First-principles data

[GW (G₀W₀@PBE)] wurtzite AlSb (P63mc): calculated lowest direct bandgap = 1.647 eV; vs experiment: AlSb (F-43m): smallest direct gap 2.2 eV
[optB88-vdW] KInP₂S₇ (C2, no. 5): me* = 1.18 mₑ
[rigid-ion Morse (force field)] ordered BaZr₀.₅Ti₀.₅O₃ (P4/mmm, no. 123), under biaxial strain of +0.75% in the (001) plane: V/N = 13.9 Å3/atom
[vdW-DF-cx] Zr2CN (P4/mmm): V/N = 12.4 Å3/atom
[GGA-PBEsol] GaInAlN3 (C2/m): ρ = 6.937 g/cm3, average nearest-neighbor distance ⟨dNN⟩ = 2.106 Å, a-axis length = 15.94 Å, lattice constant b = 3.047 Å, cell parameter along the c axis = 5.301 Å, conventional unit cell angle β = 109.4 °
[SevenNet-l3i5+D3(BJ) (machine-learned potential)] In2O3 (R3m): min. optical phonon freq. at Γ (imag. as negative) = 87.83 cm^-1
[GGA-PBEsol] ordered Na₀.₅Li₀.₅NbO₃ (R3, no. 146), uniaxial ε_[0001] = +2%, ε⊥ = 0: average nearest-neighbor distance ⟨dNN⟩ = 1.955 Å, minimum first-shell coordination distance d_min of O = 1.882 Å, maximum first-shell O–neighbour separation r_max = 2.317 Å
[HSE06@PBE] LuSi₂NbO₈ (I4̄m2, no. 119), under biaxial strain of -3% in the (001) plane: calculated lowest direct bandgap = 5.417 eV
[GGA-PBE] Te-I: V/N = 35.8 Å3/atom; vs experiment: volume 33.94 Å³/atom (diffraction)
[HSE06@PBE] YLuAl₂O₆ (P3̄m1, no. 164), +1.6% biaxial (101̄0) strain at constant perpendicular cell length: calculated lowest direct bandgap = 5.369 eV
[MACE-MPA-0 (machine-learned potential)] Sr3Ru2SnO9 (Cmmm) (remark: without LO-TO splitting): highest phonon wavenumber at q = 0 (without LO–TO splitting) = 745 cm^-1
[SevenNet-l3i5 (machine-learned potential)] rock-salt ZrN (Fm-3m), -2.4% uniaxial strain along [110], other dimensions held (remark: without LO-TO splitting): highest phonon wavenumber at q = 0 (without LO–TO splitting) = 495 cm^-1
[GGA-PBE] ZrAgGe (I4/mmm): density of electronic states g(E) within roughly 0.2 eV on either side of the Fermi level = 0.283 states/eV per atom
[GGA-PBEsol] MnNi₃Al₂ (I4/mmm, no. 139), 56% unlike-species pairs, I4/mmm ordering: total magnetic moment per atom = 0.68 μB/atom
[r²SCAN] TiCu₃O₄ (P2/m, no. 10), under an applied pressure of 1.5 GPa: calculated energy gap = 0.40 eV; vs experiment: TiCu3O4 (phase not stated) at ambient pressure: optical gap 2.15 eV ((Ahν)^1/2 plot, UV-Vis DRS Tauc plot)
[GGA-PBE] CuGaAsCl (I2₁2₁2₁, no. 24): E_f = -0.28 eV atom⁻¹
[GGA-PBEsol] In₅Sb₄Bi (Imm2, no. 44): calculated energy gap = 0.00 eV
[PBE+D3(BJ)] AsVSe₄ (P6̄m2, no. 187), in the SbVSe₄ lattice: average nearest-neighbor distance ⟨dNN⟩ = 2.609 Å, mean distance d_avg of the 6 nearest atoms from the As site = 2.683 Å
[GGA-PBE] ordered Li₀.₅Na₀.₅Cl₀.₅Br₀.₅ (R3m, no. 160), under biaxial strain of +3% in the (0001) plane: a-axis length = 4.071 Å, cell parameter along the c axis = 19.20 Å, ρ = 2.627 g/cm3, average nearest-neighbor distance ⟨dNN⟩ = 2.789 Å, minimum first-shell coordination distance d_min of Cl = 2.765 Å, maximum first-shell Cl–neighbour separation r_max = 2.843 Å
[GGA-PBEsol] PtNi₂ (I4/mmm, no. 139) (remark: without LO-TO splitting): highest phonon wavenumber at q = 0 (without LO–TO splitting) = 263 cm^-1
[PBE+D3(BJ)] Bi2S3 (R-3m): min. optical phonon freq. at Γ (imag. as negative) = 43.21 cm^-1
[HSE] ordered CdS₀.₂₅Se₀.₂₅Te₀.₅ (P3m1, no. 156), 40% unlike-species pairs, P3m1 ordering: calculated energy gap = 0.94 eV
[GGA-PBE] InCd3 (Pm-3m): c44 = 1.89 GPa, Poisson's ratio (Voigt–Reuss–Hill average) = 0.444
[HSE06@PBE] GeInSbSe4, sheet: calculated energy gap = 0.59 eV
[r²SCAN] ordered Hf₀.₅Zr₀.₅Ta₁.₅Nb₀.₅C₃ (Cm, no. 8): calculated energy gap = 0.00 eV
[PBE+D3(BJ)] LaAu₂ (Imma, no. 74): density of electronic states g(E) within roughly 0.4 eV on either side of the Fermi level = 0.696 states/eV per atom
[DFT-LDA] GeBiSbSe₄ (I4̄m2, no. 119), under an applied pressure of 2 GPa: V/N = 25.5 Å3/atom
[MACE-MPA-0+D3(BJ) (machine-learned potential)] ordered Sn₀.₇₅Ge₀.₂₅Se₂ (P2/m, no. 10): min. optical phonon freq. at Γ (imag. as negative) = 20.43 cm^-1
[PBE+D3(BJ)] NbMoS4 (P-6m2), -1% uniaxial strain along [11-20]: mean transverse normal strain = 0.181 %
[TPSS] TaSbO₅ (Amm2, no. 38): me* = 0.46 mₑ
[DFT-LDA] Sc₂CaSnO₆ (R3, no. 146) (remark: doubtful: it includes the strain energy of another functional's geometry): E_f = -3.29 eV atom⁻¹
[DFT-LDA] CsNiI3 (P63/mmc): me* = 1.41 mₑ